At the AM05 level, ScYAl$_2$O$_6$ in No. 44 shows a computed smallest valence-to-conduction band gap at the same k-point of 3.795 eV.
At the HSE06 level, Sc$_2$InAlN$_4$ in No. 10 shows a computed smallest valence-to-conduction band gap at the same k-point of 2.715 eV.
At the PBEsol level, K$_3$Ta$_2$NbO$_9$ in No. 123 shows a computed smallest valence-to-conduction band gap at the same k-point of 2.215 eV.
At the PBEsol level, Sc2Zn3Sb4 in P-43m (at 1 GPa) shows a computed smallest valence-to-conduction band gap at the same k-point of 0.937 eV.
Experimentally, SrO (NaCl structure, Fm-3m) has a smallest direct gap of 5.79 eV (2 K, at X). According to PBE, strontia in No. 129 has a computed smallest valence-to-conduction band gap at the same k-point of 3.529 eV.
At the HSE06@PBE level, ruthenium(VIII) oxide in No. 15 (at 6 GPa) shows a computed smallest valence-to-conduction band gap at the same k-point of 3.492 eV.
Experimentally, unstrained KO3Cl (P21/m) has a band gap of 8.0 eV (reflection and photoemission yield spectra). According to HSE06@PBE, KO3Cl in Pnma (+2.25% shear strain between [001] and [100]) (remark: doubtful: the step to a band edge, which was taken from another method's bands, may not hold here) has a computed smallest valence-to-conduction band gap at the same k-point of 7.422 eV.
According to HSE06@PBE, zinc tungsten oxide in No. 88 has a computed smallest valence-to-conduction band gap at the same k-point of 3.948 eV.
At the HSE06@PBE level, Al$_8$Te$_4$Se$_3$S in No. 156 shows a computed smallest valence-to-conduction band gap at the same k-point of 1.840 eV.
In experiments on ZnV2O6 (C2/m) at ambient pressure, the smallest direct gap is 2.6 eV (powder, diffuse reflectance). According to r²SCAN, brannerite-type zinc metavanadate (at 6 GPa) has a computed smallest valence-to-conduction band gap at the same k-point of 2.398 eV.
At the PBE0@PBE level, HfSnO4 in P-4m2 shows a computed smallest valence-to-conduction band gap at the same k-point of 4.120 eV.
At the HSEsol level, Y$_2$SeTe$_2$ in No. 187 shows a computed smallest valence-to-conduction band gap at the same k-point of 2.112 eV.
According to GW (G₀W₀@PBE), ordered Cd$_{0.5}$Zn$_{0.5}$F$_2$ in No. 65 has a computed smallest valence-to-conduction band gap at the same k-point of 6.112 eV.
At the PBE level, ordered Na$_{0.4}$Li$_{0.6}$F in No. 139 (-1.5% biaxial strain in the (001) plane) shows a computed smallest valence-to-conduction band gap at the same k-point of 6.932 eV.
At the PBE0@PBE level, LaYAlGaO6 in R3 (+1.5% biaxial strain in the (0001) plane) shows a computed smallest valence-to-conduction band gap at the same k-point of 6.546 eV.
In experiments on PbS0.5Se0.5 (alloy, Fm-3m), the band gap is 0.33 eV (300 K). At the HSEsol level, ordered PbS$_{0.5}$Se$_{0.5}$ in No. 166 shows a computed smallest valence-to-conduction band gap at the same k-point of 0.805 eV.
In the lab, unstrained LaScO3 (Pnma) shows a band gap of 6.0 eV (onset of optical conductivity). At the MS2 level, lanthanum scandium oxide in No. 167 (on the lattice of LaLuO3) shows a computed smallest valence-to-conduction band gap at the same k-point of 4.313 eV.
According to PBE, InAlPAs in No. 156 (+4.5% uniaxial strain along [11-20]) has a computed smallest valence-to-conduction band gap at the same k-point of 0.436 eV.
Experimentally, SiO2 (P42/mnm) has an optical gap of 8.75 eV (single crystal, 290 K, optical absorption threshold). According to WC, SiO2 in Pna21 has a computed smallest valence-to-conduction band gap at the same k-point of 6.113 eV.
At the mBJ level, BeZnO$_2$ in No. 156 shows a computed smallest valence-to-conduction band gap at the same k-point of 2.450 eV.
At the HSEsol level, SnGeSi$_2$O$_8$ in No. 65 shows a computed smallest valence-to-conduction band gap at the same k-point of 4.024 eV.
At the HSE06 level, YSc$_2$Ga$_3$N$_6$ in No. 156 (at 9 GPa) shows a computed smallest valence-to-conduction band gap at the same k-point of 2.361 eV.
At the PBE0 level, GeSnO4 in P312 shows a computed smallest valence-to-conduction band gap at the same k-point of 5.125 eV.
At the HSE06 level, LiTl2SbI6 in Fm-3m (on the lattice of Cs2LiSbI6) shows a computed smallest valence-to-conduction band gap at the same k-point of 2.723 eV.
At the LDA level, PbTi$_2$SnO$_6$ in No. 123 shows a computed smallest valence-to-conduction band gap at the same k-point of 1.328 eV.
At the HSE06@PBE level, ordered Ge$_{0.125}$Si$_{0.875}$ in No. 215 (-0.75% biaxial strain in the (001) plane) shows a computed smallest valence-to-conduction band gap at the same k-point of 0.890 eV.
According to GW (G₀W₀@PBE), SnPtS4 in P2/m (+2% biaxial strain in the (001) plane, other dimensions held) has a computed smallest valence-to-conduction band gap at the same k-point of 1.939 eV.
According to GLLB-SC, AlBN$_2$ in No. 187 (at 2 GPa) has a computed smallest valence-to-conduction band gap at the same k-point of 4.957 eV.
According to LDA, BaSrSnTiO$_6$ in No. 47 has a computed smallest valence-to-conduction band gap at the same k-point of 2.862 eV.
At the GW (G₀W₀@LDA) level, ordered CsCl$_{0.5}$Br$_{0.5}$ in No. 123 (+3.6% biaxial strain in the (001) plane, other dimensions held) shows a computed smallest valence-to-conduction band gap at the same k-point of 6.795 eV.
According to HSE06, a 2D sheet of antimony tritelluride (+1.5% biaxial strain in its plane) has a computed smallest valence-to-conduction band gap at the same k-point of 1.123 eV.
In the lab, unstrained HfO2 (monoclinic, P21/c) shows a smallest direct gap of 5.61 eV (powder, 300 K, diffuse reflectance). At the HSE06@PBE level, tetragonal hafnium dioxide (-1.5% uniaxial strain along [100]) shows a computed smallest valence-to-conduction band gap at the same k-point of 6.454 eV.